r2SCAN+SOC run on (11-20) LaZnAsN surface (space group No. 160), film thickness 5.9 Å finished: electronic density of states near the Fermi level (within about 0.2 eV) = 0.796 states/eV per atom
TM run on MoCoNi (space group No. 156) finished: electronic density of states near the Fermi level (within about 0.2 eV) = 1.095 states/eV per atom, average band velocity magnitude at EF = 3.183 10⁵ m/s, spin polarisation of the electronic states near the Fermi level = -20.93 %, largest local magnetic moment (spin contribution) = 1.162 Bohr magnetons
GGA-PBEsol run on tetrataenite (FeNi) finished: electronic density of states near the Fermi level (within about 0.2 eV) = 0.636 states/eV per atom, average band velocity magnitude at EF = 4.494 10⁵ m/s, spin polarisation of the electronic states near the Fermi level = -29.62 %, largest local magnetic moment (spin contribution) = 2.522 Bohr magnetons [measured: FeNi (alloy, Fm-3m): ordered moment 2.6 μB (for Fe, neutron diffuse scattering)]
GGA-PBEsol run on CaYAuAg (space group F-43m), (110) surface, 5.0 Å film finished: electronic density of states near the Fermi level (within about 0.2 eV) = 0.972 states/eV per atom
r²SCAN run on Y3PtPd2In3 (space group P-62m), (10-10) surface, 19.7 Å film (remark: doubtful) finished: electronic density of states near the Fermi level (within about 0.2 eV) = 0.680 states/eV per atom
r2SCAN+D4 run on (101) Au4Cu surface (space group No. 139), film thickness 11.3 Å finished: electronic density of states near the Fermi level (within about 0.2 eV) = 0.282 states/eV per atom
r²SCAN run on GaAl3N3Sb (space group No. 156), two-dimensional crystal, thickness of 2 layers (remark: doubtful) finished: electronic density of states near the Fermi level (within about 0.2 eV) = 0.188 states/eV per atom
HSE06 run on SmScGe (space group I4/mmm) finished: electronic density of states near the Fermi level (within about 0.2 eV) = 0.221 states/eV per atom, spin polarisation of the electronic states near the Fermi level = 60.81 %, largest local magnetic moment (spin contribution) = 5.846 Bohr magnetons
GGA-PBEsol run on BaRuZnP, (100)-oriented film, thickness ≈ 8 Å, indices referred to the ordered cell, Fe substituted for the outermost Ru finished: electronic density of states near the Fermi level (within about 0.2 eV) = 0.721 states/eV per atom, spin polarisation of the electronic states near the Fermi level = -43.49 %, largest local magnetic moment (spin contribution) = 1.053 Bohr magnetons
r2SCAN+D3(BJ)-ATM run on YIrPtSi2 (space group P4/nmm), (100) surface, 10.2 Å film finished: electronic density of states near the Fermi level (within about 0.2 eV) = 0.424 states/eV per atom
vdW-DF-cx run on HfNi6Ge6 (space group P6/mmm), (10-11) surface, 11.4 Å film finished: electronic density of states near the Fermi level (within about 0.2 eV) = 0.751 states/eV per atom
r²SCAN run on Ca2Rh (space group No. 140) finished: electronic density of states near the Fermi level (within about 0.2 eV) = 0.551 states/eV per atom
SG4 run on (001) PtNiZn3 surface (space group No. 15), film thickness 6.4 Å finished: electronic density of states near the Fermi level (within about 0.2 eV) = 0.486 states/eV per atom
GGA-PBEsol run on TaFeSi (space group Pnma), (100) surface, 9.2 Å film finished: electronic density of states near the Fermi level (within about 0.2 eV) = 0.814 states/eV per atom, spin polarisation of the electronic states near the Fermi level = -11.82 %, largest local magnetic moment (spin contribution) = 1.133 Bohr magnetons
HSE06 run on Ag3Cu2Al3 (space group P3m1), (11-20) surface, 7.1 Å film finished: electronic density of states near the Fermi level (within about 0.2 eV) = 0.239 states/eV per atom
HSE06 run on VSn (space group No. 191) finished: electronic density of states near the Fermi level (within about 0.2 eV) = 0.471 states/eV per atom
GGA-PBEsol run on La2IrPd (space group P4/mmm), (110) surface, 5.0 Å film (remark: doubtful) finished: electronic density of states near the Fermi level (within about 0.2 eV) = 0.549 states/eV per atom
HSE06 run on Fe4Co3, (001)-oriented film, around 10 Å thick, {100} surface in the parent cubic setting finished: electronic density of states near the Fermi level (within about 0.2 eV) = 0.311 states/eV per atom, spin polarisation of the electronic states near the Fermi level = -17.01 %, largest local magnetic moment (spin contribution) = 3.458 Bohr magnetons
LDA run on HfTiGe (space group No. 139) finished: electronic density of states near the Fermi level (within about 0.2 eV) = 0.905 states/eV per atom
GGA-PBEsol run on (100) LaIrSn3 surface (space group No. 107), film thickness 11.9 Å finished: electronic density of states near the Fermi level (within about 0.2 eV) = 0.395 states/eV per atom
optB88-vdW run on (010) La2RhSn4 surface (space group No. 38), film thickness 4.6 Å finished: electronic density of states near the Fermi level (within about 0.2 eV) = 0.594 states/eV per atom
HSE06 run on Nb5Pd4As4, (110)-oriented film, ≈7 Å thick, Pd → Au substitution at the outermost Pd sites finished: electronic density of states near the Fermi level (within about 0.2 eV) = 0.490 states/eV per atom
LDA run on HfCuGe2 (space group P4/nmm), (101) surface, 3.5 Å film finished: electronic density of states near the Fermi level (within about 0.2 eV) = 0.583 states/eV per atom
GGA-PBEsol run on (100) Hf3C2O surface (space group No. 12), film thickness 14.6 Å finished: electronic density of states near the Fermi level (within about 0.2 eV) = 0.373 states/eV per atom
r²SCAN run on (11-20) Hf6CN2 surface (space group No. 162), film thickness 5.6 Å finished: electronic density of states near the Fermi level (within about 0.2 eV) = 1.028 states/eV per atom
BEEF-vdW run on MnFe2Ni (space group I4/mmm), (100) surface, 3.5 Å film finished: electronic density of states near the Fermi level (within about 0.2 eV) = 1.007 states/eV per atom, spin polarisation of the electronic states near the Fermi level = -68.92 %, largest local magnetic moment (spin contribution) = 3.787 Bohr magnetons
SOGGA run on (010) Sr3InAlSi2 surface (space group No. 44), film thickness 11.9 Å finished: electronic density of states near the Fermi level (within about 0.2 eV) = 0.468 states/eV per atom
HSE06 run on Ba2Sr3Pd (space group Immm) finished: electronic density of states near the Fermi level (within about 0.2 eV) = 0.771 states/eV per atom
HSE06 run on (11-20) TaRuGe surface (space group No. 187), film thickness 4.3 Å (remark: doubtful) finished: electronic density of states near the Fermi level (within about 0.2 eV) = 0.617 states/eV per atom
rVV10 run on HfTaNb (space group No. 107) finished: electronic density of states near the Fermi level (within about 0.2 eV) = 1.352 states/eV per atom, average band velocity magnitude at EF = 3.647 10⁵ m/s
GGA-PBEsol run on (100) AgCu2Al surface (space group No. 59), film thickness 6.4 Å (remark: doubtful) finished: electronic density of states near the Fermi level (within about 0.2 eV) = 0.440 states/eV per atom
MS-PBEl run on (110) V8Ru surface (space group No. 139), film thickness 6.3 Å (remark: doubtful) finished: electronic density of states near the Fermi level (within about 0.2 eV) = 1.320 states/eV per atom